Simulation summary

According to MACE-MPA-0 (machine-learned potential), trigonal Ge4SiSn [P3m1, trigonal] (-0.75% equibiaxial strain in (11-20)) has a volume of 24.4 Å³/atom.

At the MACE-MPA-0 (machine-learned potential) level, Nd2O3 [P-3m1] shows a volume of 15.6 Å³/atom. Experimentally, Nd2O3 (P321) has a volume of 15.35 Å³/atom (diffraction).